Computed values

Within HSE06, Ta₂Mo₄CrWN₄ (#107) is found to have a net magnetic moment of 0.24 μB/atom.

TiCo2Ge (Fm-3m) (on the lattice of TiCo2Si) was studied in PBEsol, where its net magnetic moment equals 0.48 μB/atom. When unstrained TiCo2Ge (Fm-3m) is measured, the saturation moment per atom is 0.4975 μB (polycrystal, 2 K, SQUID-VSM saturation magnetization).

Within r²SCAN+rVV10, Mg₄CoNiO₆ (#12) is found to have a net magnetic moment of 0.42 μB/atom.

InGaAlVAs₄ (#6) (+1.6% [100] uniaxial strain) was studied in PBEsol, where its net magnetic moment equals 0.25 μB/atom.